Computed values

compound & space group & case & theory & remark & result & expt. \\
\hline
monoclinic YSc3Ga2N6 & P2/m & - & HSE06 & - & volumetric mass density 5.473 g/cm3; ⟨dNN⟩ 2.207 Å; unit cell dimension a 5.538 Å; lattice parameter b 3.171 Å; c-axis lattice parameter 7.727 Å; β angle of the conventional unit cell 90.44 ° & - \\
La2Rh4FeNiB2 & I4/mmm & - & SevenNet-l3i5 (machine-learned potential) & - & lowest zone-center optical phonon frequency (negative if imaginary) -66.00 1/cm & - \\
orthorhombic ordered InAs0.25Sb0.75 & Pmm2 & ε_biax = +1% in the (001) plane & PET-OMat-S (machine-learned potential) & - & lowest zone-center optical phonon frequency (negative if imaginary) 37.54 1/cm & - \\
monoclinic Ga2Ge2TeS & P2/m & - & rVV10 & - & theoretical band gap 0.00 eV & - \\
orthorhombic Mo4Pt3Ag & Cmm2 & - & PET-OMat-S (machine-learned potential) & - & mean atomic volume 15.6 Å³/atom & - \\
orthorhombic Zr2NbVN4 & Pmm2 & - & r2SCAN+rVV10 & - & formation energy from the elements -1.56 eV atom⁻¹ & - \\
hexagonal lead monotelluride & P63/mmc & -1.6% uniaxial strain parallel to [11-20] & r2SCAN & without LO-TO splitting & highest optical phonon frequency at Γ 109 1/cm & unstrained PbTe (rock salt, Fm-3m): highest zone-centre phonon 18 cm⁻¹ (5 K, optical spectroscopy) \\
TiNbCN & P-3m1 & - & PBEsol & - & formation energy from the elements -0.95 eV atom⁻¹ & - \\
MgPbP2 & I-42d & - & PET-OMAD-S (machine-learned potential) & - & c44 28.80 GPa; Poisson's ratio (Voigt–Reuss–Hill average) 0.328; longitudinal sound velocity vl (polycrystalline) 4.089 km/s; isotropic aggregate VS 2.069 km/s; θD from elastic constants 232.4 K & - \\
AlB2-type tantalum diboride & P6/mmm & [11-20] axis strained by -3%, remaining dimensions unchanged & PBEsol & - & mean density of states in a window of roughly ±0.2 eV centred on EF 0.325 states/eV per atom; mean Fermi speed 8.985 10⁵ m/s; total energy per atom referenced to zero strain 17.59 meV atom⁻¹; tension-positive uniaxial stress -21.56 GPa & - \\
rhombohedral Pt3S4O2 & R3 & - & rVV10 & - & directionally averaged hole effective mass (harmonic mean) 0.853 m0; shear modulus (VRH average) 38.29 GPa; VRH Young's modulus 94.78 GPa; maximum zone-centre vibrational frequency of the computational cell 403.4 1/cm; mixing enthalpy with respect to P-3m1 PtO2 and P-3m1 PtS2 48.11 meV atom⁻¹; Poisson's ratio (Voigt–Reuss–Hill average) 0.238 & - \\
rhombohedral ZnAlBiTe & R3m & - & HSE06 & - & theoretical band gap 0.94 eV & - \\